rock-salt CdS (space group Fm-3m); DFT (PBEsol); volume per atom 19.7 A^3/atom [lab value: CdS (F-43m): volume 24.81 Å³/atom (diffraction)]